Calculated properties

formula, space group, system, method, remark, result, measured
CaTiCo10, P6/mmm, -, r2SCAN, doubtful, N(E) within ~0.4 eV of EF 0.989 states/eV per atom; degree of spin polarisation around EF -70.32 %; largest local spin magnetic moment μ_spin 1.842 μB, -
Nb2WMoS8, Pmm2, ε_biax = +2% in the (010) plane, optB88-vdW, -, N(E) within ~0.4 eV of EF 0.422 states/eV per atom, -
manganese tetraboride (MnB4), Immm, opposite spins on successive (001) layers, LDA, doubtful, N(E) within ~0.4 eV of EF 0.211 states/eV per atom, -
Mg3ScAg4, P4/mmm, ordered P4/mmm structure with 50% unlike-atom pairs, LDA, -, N(E) within ~0.4 eV of EF 0.435 states/eV per atom; E − E(Im-3m ordering) -47.40 meV/atom, -
Cr2As, P4/nmm, -, PBE, -, N(E) within ~0.4 eV of EF 0.894 states/eV per atom; largest local spin magnetic moment μ_spin 1.232 μB, "ordered moment 1.34 μB (for Cr, neutron diffraction)"
Ti6TaVC4, Cm, under 3 GPa, PBE, -, N(E) within ~0.4 eV of EF 0.644 states/eV per atom, -
WMoN2, P-3m1, -, rev-vdW-DF2, -, "N(E) within ~0.4 eV of EF 0.381 states/eV per atom; E_rel (reference: P3m1 ordering, 12% unlike pairs) 0.463 meV/atom", -
NiPdRh4S8, F-43m, -, r2SCAN, -, N(E) within ~0.4 eV of EF 0.610 states/eV per atom, -